Q: What does PBEsol give for monoclinic ordered CdS0.125Se0.875 [Pm, No. 6] (+6.75% shear strain between [100] and [001])?
A: The mean electron effective mass is 0.06 electron masses.

Task: estimate the SevenNet-0 (machine-learned potential) result for monoclinic InScO3 [P2/m, No. 10].
Answer: bulk modulus 130 GPa

Task: estimate the MACE-MPA-0 (machine-learned potential) result for tetragonal SnAl4 [I4/mmm, No. 139].
Answer: shear modulus (Hill average) 11.81 GPa, Young's modulus (Hill average) 33.20 GPa, elastic constant C11 87.61 GPa, elastic constant C12 44.16 GPa, elastic constant C13 48.35 GPa and elastic constant C33 72.32 GPa

Q: What does PET-OMAD-S (machine-learned potential) give for monoclinic Pb3SSeTe [Cm, No. 8]?
A: The formation energy is -0.45 eV per atom.

Task: estimate the PET-OMat-S (machine-learned potential) result for CuAu-ordered CuInSe2 (+1% biaxial strain in the (001) plane) (remark: without LO-TO splitting).
Answer: highest zone-center phonon frequency 194 cm⁻¹
When unstrained CuInSe2 (I-42d) is measured, the highest zone-centre phonon is 212 cm⁻¹ (unpolarised far-infrared reflectivity).

Task: estimate the PW91 result for fluorite-type CoSi2 (+2% biaxial strain in the (001) plane).
Answer: density of states within about 0.2 eV of the Fermi level 0.366 states/eV per atom, mean Fermi velocity 7.078 10⁵ m/s, energy relative to the unstrained cell 6.901 meV/atom and mean in-plane stress, positive in tension 4.136 GPa

Task: estimate the HSE06@PBE result for alpha-AlAsO4.
Answer: calculated smallest direct gap 6.066 eV

Task: estimate the r²SCAN result for cubic IrSn2 [Fm-3m, No. 225].
Answer: volume 21.6 Å³ per atom
As measured, IrSn2 (Fm-3m) has a volume of 21.22 Å³/atom (diffraction).

Q: What does r²SCAN give for rhombohedral IrAl3 [R-3m, No. 166]?
A: The volume is 15.1 Å³ per atom.

Task: estimate the HSE06@PBE result for CdAl2S4 [I-4] (at 4 GPa).
Answer: calculated smallest direct gap 4.211 eV
Experiment gives CdAl2S4 (I-4) an optical gap of 3.94 eV (assuming a direct transition, at 85 K, from optical transmittance and reflectance, on a single crystal).

Task: estimate the MACE-MPA-0 (machine-learned potential) result for tetragonal LaNi2As2 [I4/mmm, No. 139].
Answer: formation energy -0.84 eV per atom

Q: What does rev-vdW-DF2 give for orthorhombic Sr2Pb2O3S [Fmm2, No. 42] (-1.6% biaxial strain in the (001) plane)?
A: The volume is 21.1 Å³ per atom.